trigonal AlCsO8Se2 in P-3, no. 147 / r2SCAN / volume per atom: 16.0 Å³/atom
rhombohedral Pd2Te3 in R-3m, no. 166 / r2SCAN+rVV10 / volume per atom: 23.6 Å³/atom
Rb3Y(BO3)2 in P-3m1 / r2SCAN+rVV10 / volume per atom: 15.7 Å³/atom
Tm2MgGe2 in P4/mbm / r2SCAN / volume per atom: 21.3 Å³/atom
tetragonal N4ScTi4 in I4/m, no. 87 / r2SCAN / volume per atom: 10.9 Å³/atom
Cu5S4 in I-42m / r2SCAN+rVV10 / volume per atom: 16.1 Å³/atom
monoclinic CLu3O2 in C2/c, no. 15 / r2SCAN / volume per atom: 13.5 Å³/atom
orthorhombic AgInMgSe3 in C2221, no. 20 / r2SCAN / volume per atom: 27.4 Å³/atom
tetragonal SeTaTi in P4/nmm, no. 129 / PBEsol / volume per atom: 17.9 Å³/atom
orthorhombic Cu2NiO6Te in Ibca, no. 73 / r2SCAN+U / volume per atom: 10.9 Å³/atom
monoclinic AgP2 in P21/c, no. 14 / r2SCAN / volume per atom: 18.9 Å³/atom; vs experiment: volume 18.76 Å³/atom (diffraction)
La4Ga2O9 in P21/c / HSE06 / volume per atom: 16.3 Å³/atom; vs experiment: volume 16.34 Å³/atom (diffraction)
MgVB4 in P6/mmm / PBEsol / volume per atom: 8.6 Å³/atom
rhombohedral LaN3Re in R-3c, no. 167 / r2SCAN / volume per atom: 12.2 Å³/atom
tetragonal AlCuTe4Zn2 in I-4, no. 82 / r2SCAN / volume per atom: 27.9 Å³/atom
BaAu2S2 in I41/amd / r2SCAN / volume per atom: 27.1 Å³/atom; vs experiment: volume 26.10 Å³/atom (293 K, diffraction)
trigonal Mn4O9Sb2 in P-3c1, no. 165 / r2SCAN / volume per atom: 11.7 Å³/atom
cubic Hf2MoPd in Fm-3m, no. 225 / r2SCAN / volume per atom: 17.8 Å³/atom
Ni2Sb3 in P63/mmc / r2SCAN / volume per atom: 19.8 Å³/atom
CuAu6Zn2 in P42/mnm / r2SCAN / volume per atom: 16.0 Å³/atom
orthorhombic Ga2MgN4Si in Pmn21, no. 31 / r2SCAN+rVV10 / volume per atom: 10.9 Å³/atom
orthorhombic Ir2SnY2 in Immm, no. 71 / r2SCAN+rVV10 / volume per atom: 21.3 Å³/atom
monoclinic Al9Fe3Na in C2/m, no. 12 / r2SCAN / volume per atom: 15.1 Å³/atom
ZrW2O8 in C2/c / r2SCAN / volume per atom: 12.9 Å³/atom; vs experiment: ZrW2O8 (P213): volume 17.44 Å³/atom (diffraction)